Computed values

[MACE-MPA-0 (machine-learned potential)] tetragonal Ni5GaP [P4/mmm]: atomic volume = 11.7 Å³/atom
[MACE-MPA-0 (machine-learned potential)] tetragonal Co2PdFe4 [I4mm], biaxially strained by +1.6% in the (110) plane: atomic volume = 12.6 Å³/atom
[r2SCAN+D3(BJ)] beta-KrF2 [P42/mnm], P = 4 GPa: atomic volume = 16.9 Å³/atom
[r2SCAN meta-GGA] tetragonal AgIn3N2Se2 [P-4m2]: atomic volume = 21.0 Å³/atom
[r2SCAN meta-GGA] tetragonal Sc5Sb4Se [I4/m]: atomic volume = 24.4 Å³/atom
[rVV10] C4S6 [P21/c]: atomic volume = 19.1 Å³/atom; vs experiment: volume = 19.03 Å³/atom (293 K, diffraction)
[SevenNet-0 (machine-learned potential)] coesite (SiO2) [C2/c], biaxially strained by +2% in the (100) plane: atomic volume = 12.2 Å³/atom; vs experiment: unstrained SiO2 (C2/c): volume = 11.38 Å³/atom (diffraction)
[r2SCAN+D3(BJ)] V2S5 [P21/m], -0.5% uniaxial strain along [010]: atomic volume = 20.0 Å³/atom
[DFT (PBEsol)] hexagonal LiIO3, uniaxially strained by +1% along [0001]: atomic volume = 12.9 Å³/atom; vs experiment: unstrained LiIO3 (P63): volume = 13.44 Å³/atom (diffraction)
[DFT (PBEsol)] tetragonal Ba2MgS2Br2 [I4/mmm]: atomic volume = 28.5 Å³/atom
[SevenNet-l3i5 (machine-learned potential)] monoclinic LaPt4CuGa2 [C2/m]: atomic volume = 17.6 Å³/atom
[PET-OMAD-S (machine-learned potential)] Ag3InGa2Se6 [C2/m]: atomic volume = 20.3 Å³/atom
[PET-OMat-S+D3(BJ) (machine-learned potential)] orthorhombic AgSbS2 [Pnma], biaxially strained by +1% in the (010) plane: atomic volume = 23.0 Å³/atom; vs experiment: unstrained AgSbS2 (C2/c): volume = 23.17 Å³/atom (diffraction)
[HSE06 hybrid DFT] tetragonal CaPb2Se3 [I4/mmm]: atomic volume = 28.5 Å³/atom
[GFN1-xTB (tight binding)] orthorhombic MoSi3C4 [Pmm2], Pmm2-type ordering: atomic volume = 12.0 Å³/atom
[DFT (PBEsol)] rhombohedral In4Cd3 [R-3m] (remark: doubtful: it relaxed to a cell whose proportions differ from the given one's by over 8%): atomic volume = 24.4 Å³/atom